Calculated properties

HSE06 run on In2SbP (space group No. 122) finished: theoretical minimum direct band gap = 0.75 eV, theoretical band gap including spin-orbit coupling = 0.63 eV
HSE06 run on Al5AgS8 (space group No. 216) finished: theoretical minimum direct band gap = 2.40 eV, theoretical band gap including spin-orbit coupling = 2.38 eV, density = 3.21 g cm⁻³, signed distance to the hull of all other phases (positive above) = 29 meV atom⁻¹ [lab value: Ag0.5Al2.5S4 (alloy, spinel, Fd-3m): density = 3.26 g/cm³ (X-ray density)]
r2SCANh run on Cu3VO4 (space group I-42m) finished: theoretical minimum direct band gap = 1.48 eV, density = 5.51 g cm⁻³, signed distance to the hull of all other phases (positive above) = 60 meV atom⁻¹ [lab value: optical gap = 1.17 eV (roughly, at an unstated temperature, by diffuse reflectance, on a powder)]
r2SCAN+rVV10 run on MgCa3Te4 (space group No. 164) finished: theoretical minimum direct band gap = 2.57 eV
HSE06 run on TlI-type AgCl (space group Cmcm) finished: theoretical minimum direct band gap = 3.49 eV [lab value: AgCl (Fm-3m): smallest direct gap = 5.15 eV]
HSE06 run on Ir8Sc7K15O30 (space group No. 12) finished: theoretical minimum direct band gap = 3.40 eV, theoretical band gap including spin-orbit coupling = 3.36 eV, density = 6.17 g cm⁻³, signed distance to the hull of all other phases (positive above) = 23 meV atom⁻¹
HSE06+D3 run on In2BaSiSeS5 (space group No. 144) finished: theoretical minimum direct band gap = 3.11 eV, density = 4.29 g cm⁻³
HSE06 run on bismuth tetroxide (BiO2) (space group No. 15) finished: theoretical minimum direct band gap = 2.35 eV, density = 8.95 g cm⁻³ [lab value: optical gap = 2.0 eV (monoclinic, powder, UV-Vis diffuse reflectance)]
HSE06 run on Ca2GdTaO6 (space group P21) finished: theoretical minimum direct band gap = 6.15 eV
r2SCAN+U run on NaLiCa2Mn2V4P6O24 (space group No. 12) finished: theoretical minimum direct band gap = 2.16 eV
HSE06 run on AuLa2Rb3S4 (space group No. 11) finished: theoretical minimum direct band gap = 1.42 eV, theoretical band gap including spin-orbit coupling = 1.32 eV
HSE06 run on Rb3SbTe3 (space group No. 198) finished: theoretical minimum direct band gap = 2.44 eV
HSE06 run on Y2Si2O7 (space group P-1) finished: theoretical minimum direct band gap = 6.70 eV
HSE06 run on LiGeSi3As4 (space group P2/m) finished: theoretical minimum direct band gap = 1.69 eV
HSE06 run on Mn2GeO6 (space group No. 60) finished: theoretical minimum direct band gap = 3.03 eV
HSE06 run on Ba4GeP4 (space group P-43n) finished: theoretical minimum direct band gap = 1.68 eV, theoretical band gap including spin-orbit coupling = 1.65 eV
HSE06 run on Nb2TaRbO8 (space group No. 36) finished: theoretical minimum direct band gap = 4.42 eV
HSE06 run on Bi2Ca5SrBaSiO6 (space group No. 63) finished: theoretical minimum direct band gap = 1.58 eV
HSE06 run on SrCa(O2)2 (space group C2) finished: theoretical minimum direct band gap = 5.67 eV
HSE06 run on Sn2CdHgLi4S8 (space group No. 1) finished: theoretical minimum direct band gap = 2.93 eV, theoretical band gap including spin-orbit coupling = 2.92 eV
HSE06 run on orthorhombic SiS2 (space group Ibam) finished: theoretical minimum direct band gap = 4.26 eV
HSE06 run on AlPO7NH3S (space group No. 143) finished: theoretical minimum direct band gap = 8.08 eV
HSE06 run on CsSe3S3 (space group P1) finished: theoretical minimum direct band gap = 2.20 eV
HSE06+D3 run on SrIn2Se4 (space group R-3m) finished: theoretical minimum direct band gap = 0.74 eV, theoretical band gap including spin-orbit coupling = 0.60 eV, density = 5.11 g cm⁻³, signed distance to the hull of all other phases (positive above) = 118 meV atom⁻¹
HSE06 run on scandium vanadate (ScVO4) (space group No. 15) finished: theoretical minimum direct band gap = 3.52 eV [lab value: ScVO4 (I41/amd): optical gap = 3.49 eV (77 K, lowest band of the luminescence excitation spectrum)]
HSE06 run on Cu2SrGeS4 (space group No. 152) finished: theoretical minimum direct band gap = 2.51 eV, density = 4.11 g cm⁻³ [lab value: Cu2SrGeS4 (trigonal): density = 4 g/cm³ (directly measured, not X-ray)]
HSE06 run on Pb4Ca2BaS7 (space group No. 12) finished: theoretical minimum direct band gap = 2.41 eV
HSE06 run on Bi2Ra2O7 (space group No. 74) finished: theoretical minimum direct band gap = 1.56 eV, theoretical band gap including spin-orbit coupling = 1.25 eV
HSE06 run on VCrO3 (space group No. 161) finished: theoretical minimum direct band gap = 3.04 eV, density = 5.10 g cm⁻³, signed distance to the hull of all other phases (positive above) = 8 meV atom⁻¹
HSE06 run on AlAmN2 (space group Fdd2) finished: theoretical minimum direct band gap = 1.92 eV, theoretical band gap including spin-orbit coupling = 1.73 eV
HSE06 run on Y2Te2Se (space group No. 166) finished: theoretical minimum direct band gap = 2.18 eV, theoretical band gap including spin-orbit coupling = 1.30 eV
HSE06 run on PbAg2Se3 (space group No. 9) finished: theoretical minimum direct band gap = 0.10 eV, theoretical band gap including spin-orbit coupling = 0.00 eV